compound	space group	case	measured	theory	result
ScAgO2	P63/mmc	+0.5% biaxial strain in the (0001) plane	unstrained ScAgO2 (R-3m): optical gap 3.8 eV (powder, diffuse reflectance)	vdW-DF-cx	calculated band gap 2.18 eV
Cu2CdSnSSe3	Cm	-	-	HSE06	electron effective mass m* 0.10 mₑ
monoclinic AlNbO4	C2/m	-	-	HSE06+BSE	binding energy of the first direct exciton 1.258 eV; EX (lowest bright state) 4.219 eV; RI at 589 nm (incl. excitons) 2.037
H2Sb2ZrO6	P-3m1	-	-	r2SCANh	calculated band gap 4.65 eV